Simulation summary

Formula	Symmetry	Case	expt.	Functional	Atomic volume [A^3/atom]
hexagonal RuScSi	-	-	-	PBEsol	15.1
enargite-type copper thiophosphate	-	NM calculation	Cu3PS4 (Pmn21): volume = 17.52 Å³/atom (diffraction)	r2SCAN	17.1
Mg3Sc4	No. 139	-	-	PBEsol	23.2
Ca8Mo15O32Ta	No. 5	-	-	r2SCAN+U	12.6
Ge16Mg31Na	No. 217	-	-	r2SCAN	21.7
zinc-blende BeS	F-43m	-	-	HSE06	14.3
molybdenum(VI) oxide	No. 60	-	MoO3 (Pnma): volume = 12.69 Å³/atom (diffraction)	HSE06	14.1
Al4FeTh	No. 51	-	-	r2SCAN	17.7
Ho3O6Sc	No. 148	-	-	HSE06	13.8
CoFe4	No. 139	-	-	r2SCAN+rVV10	11.4
BeGa16Pb7Se16Te16	No. 1	-	-	HSEsol	28.7
O5Si2Sr	No. 64	-	-	HSE06	10.3
Hf6NZr3	No. 166	-	-	r2SCAN+rVV10	20.6
cubic yttria	No. 206	-	volume = 15.07 Å³/atom (298 K, diffraction)	r2SCAN+rVV10	14.8
Be26PdSe27	No. 216	-	-	HSEsol	17.0
AuBi6Pd3Sb2	No. 148	-	-	r2SCAN+rVV10	25.4
CdGeNa2S4	No. 31	-	-	HSE06	25.4
HfSe	P-6m2	-	-	r2SCAN+rVV10	19.1
copper(II) gallate	No. 141	-	-	r2SCAN+U	10.2
Ac4IIr2	No. 166	-	-	r2SCAN+D4	36.1
As3SbSi2Zn2	No. 5	-	-	r2SCANh	22.8
In2PrSn	No. 123	-	-	r2SCAN	26.6
Br3GdI3Li3	No. 8	-	-	r2SCAN+rVV10	29.6
RbNaS	P4/nmm	-	volume = 27.78 Å³/atom (diffraction)	r2SCAN+rVV10	27.2